- Hf₃SnS₅Se₃ [P3m1]: evGW0@r2SCAN calculated minimum direct band gap 1.937 eV
- Bi₂Se₃ [P3̄m1]: r2SCAN0 calculated minimum direct band gap 1.580 eV [experiment: Bi2Se3 (quintuple-layer structure, R-3m): band gap = 0.3 eV (ARPES)]
- Cu₂ZnGa₂S₅ [Cm], same cell size and shape as Cu₂ZnIn₂S₅: DFT-HSE06 calculated minimum direct band gap 1.305 eV
- C₅FeO₅ [C2/c], at 1 gigapascals: LDA+U calculated minimum direct band gap 3.569 eV
- Pb₅Mg₂Se₂Te₅ [R3m], +1.5% biaxial strain in (0001), no Poisson relaxation: DFT-r2SCAN calculated minimum direct band gap 0.940 eV
- RaSb₂O₆ [P3̄1m], biaxial ε_∥ = +1.5%, (0001) plane: SCAN0 calculated minimum direct band gap 5.367 eV
- TiPtS₄ [P3̄m1]: optB88-vdW (remark: doubtful: the gap is so narrow that the bands may be crossed or inverted) calculated minimum direct band gap 0.360 eV
- ordered Cs₀.₅K₂Li₀.₅Bi [P3m1]: DFT-HSE06 calculated minimum direct band gap 0.507 eV
- FrRb₂TaTe₄ [I4̄2m]: DSH calculated minimum direct band gap 2.788 eV
- Li2SrGeS3Se [Cm], on the lattice of Li2BaGeS3Se: DFT-r2SCAN calculated minimum direct band gap 2.370 eV
- B₅P₂BiSb₂ [R3m]: DFT-r2SCAN (remark: doubtful: the gap is so narrow that the bands may be crossed or inverted) calculated minimum direct band gap 0.392 eV
- C₃H₂₀Cl₂N₂O₅Pt [P1̄], at 1 gigapascals: HSE06+D3(BJ) calculated minimum direct band gap 3.762 eV
- TiZrO4 [C2/m], +3% uniaxial strain along [001]: RS-DDH calculated minimum direct band gap 5.321 eV, median photon energy of the optical transitions 9.054 eV [experiment: unstrained TiZrO4 (alloy, Pbcn): band gap = 3.65 eV (diffuse reflectance at room temperature)]
- ordered In₀.₅Ga₁.₅Se₂Te [Cm]: MS1 calculated minimum direct band gap 1.026 eV
- Ga8AsP3Sb4 [C2]: PBE0-1/3 calculated minimum direct band gap 2.605 eV
- C4H12Br6O4Ta2 [P-1]: DD-RSH-CAM calculated minimum direct band gap 5.086 eV